First-principles data

Calculations on body-centered cubic Mo (at a pressure of 4 GPa) with r2SCAN meta-GGA yield a computed band-gap energy of 0.00 eV. As measured, Mo (Im-3m) at ambient pressure has a band gap of 0 eV (a metal, no gap).
With MACE-MPA-0 (machine-learned potential), we obtain for BaCaF4 (space group R-3m) (+1.5% biaxial strain in the (11-20) plane, other dimensions held) a strain-induced change in total energy of 3.274 meV/atom and an average in-plane stress (σ_xx + σ_yy)/2 (tensile > 0) of 1.944 GPa.
With PET-OMat-S (machine-learned potential), we obtain for trigonal MgZnO2 (space group P3m1) (-2.4% biaxial strain parallel to (0001)) a mean atomic volume of 11.9 Å³ per atom.
Calculations on orthorhombic MoW3S8 (space group Imm2) (uniaxially strained by +1.2% along [001]) with PBE+D3(BJ) yield a mean atomic volume of 17.5 Å³ per atom.
Calculations on NiAs-type MnSb (space group P63/mmc) (ferromagnetically ordered) with DFT (PBEsol) (remark: doubtful: it includes the strain energy of another functional's geometry) yield a formation enthalpy of 0.07 eV per atom. In experiments on MnSb (P63/mmc), the formation enthalpy is -50 kJ/mol (298 K, thermochemical tables).
Calculations on tetragonal PtPd (space group I41/amd) (+1.2% shear deformation between [001] and [110]) with DFT (PBE) yield a mean distance to the closest neighbouring atom of 2.774 Å, a minimum first-shell distance around Pt of 2.773 Å and a longest Pt–neighbour distance in the first coordination sphere of 2.808 Å.
Calculations on orthorhombic CuAlF4 (space group Cmmm) with PBE+D3(BJ) yield a mean atomic volume of 12.2 Å³ per atom.
With WC+SOC, we obtain for cubic NaGe3 (space group Pm-3m) a computed band-gap energy of 0.00 eV.
With HSE06 hybrid DFT, we obtain for orthorhombic BaBiO2I (space group Cmcm) a computed band-gap energy of 3.95 eV.
Calculations on orthorhombic PdNi6AuIn4 (space group Pmm2) (+1.6% biaxial strain parallel to (001)) with AM05 yield a density of electronic states g(E) within roughly 0.4 eV on either side of the Fermi level of 0.785 states/eV per atom.
Calculations on rhombohedral Rb4ZnPAs (space group R3m) with MACE-MPA-0 (machine-learned potential) (remark: without LO-TO splitting) yield a highest phonon wavenumber at q = 0 (without LO–TO splitting) of 380 cm⁻¹.
Calculations on tetragonal Zn3SeTe2 (space group I-4m2) (uniaxially strained by -1.2% along [001]) with Stillinger-Weber (force field) yield a strain-induced change in total energy of 0.663 meV/atom and an axial stress under uniaxial loading (tensile positive) of -0.663 GPa.
With HSE06 hybrid DFT, we obtain for orthorhombic Mg3FeF8 (space group Cmmm) a computed band-gap energy of 4.40 eV.
With r2SCAN meta-GGA, we obtain for PbZrO3 (space group Pnma) a mean atomic volume of 14.1 Å³ per atom. In the lab, PbZrO3 (Pbam) shows a volume of 14.27 Å³/atom (100 K, diffraction).
Calculations on tetragonal Li2TaNbO6 (space group P4/m) with DFT (PBE) yield a softest optical mode frequency at q = 0 (negative if unstable) of -218.4 cm⁻¹.
With PET-OMAD-S (machine-learned potential), we obtain for hexagonal MoAl5 (space group P6322) a formation enthalpy of -0.23 eV per atom.
Calculations on trigonal InGaN2 (space group P3m1) (uniaxially strained by -1% along [0001]) with PBE+D3(BJ) yield a computed lowest direct band-gap energy E_dir of 0.346 eV. Experimentally, In0.5Ga0.5N (alloy, wurtzite, P63mc) has a band gap of 1.75 eV (film, 295 K, optical absorption).
With DFT (PBEsol), we obtain for hexagonal Gd2O3 (space group P-3m1) (+1% biaxial strain in the (0001) plane, other dimensions held) a net spin moment of 2.80 μB per atom.
With DFT (PBE), we obtain for WTiO4 (space group C2/m) (-1.5% biaxial strain in the (001) plane, other dimensions held) a mean distance to the closest neighbouring atom of 1.944 Å, a minimum first-shell distance around Ti of 1.908 Å and a longest Ti–neighbour distance in the first coordination sphere of 1.977 Å.
Calculations on rhombohedral MgB2TiO6 (space group R-3) with GW (G0W0@PBE) yield a computed band-gap energy of 5.09 eV.
With DFT (PBE), we obtain for trigonal SnSiGe2 (space group P3m1) (at a pressure of 3 GPa) a density of electronic states g(E) within roughly 0.2 eV on either side of the Fermi level of 0.086 states/eV per atom.
With MEAM (force field), we obtain for omega-phase Ti (at a pressure of 4 GPa) a mean atomic volume of 17.1 Å³ per atom. In experiments on Ti (P63/mmc) at ambient pressure, the volume is 17.66 Å³/atom (diffraction).
With GFN1-xTB (tight binding), we obtain for orthorhombic GaB5N4P2 (space group Amm2) (at a pressure of 2 GPa) a mean atomic volume of 11.6 Å³ per atom.
With DFT (PBEsol), we obtain for Al4P2AsSb (space group Pmm2) a softest optical mode frequency at q = 0 (negative if unstable) of 67.21 cm⁻¹.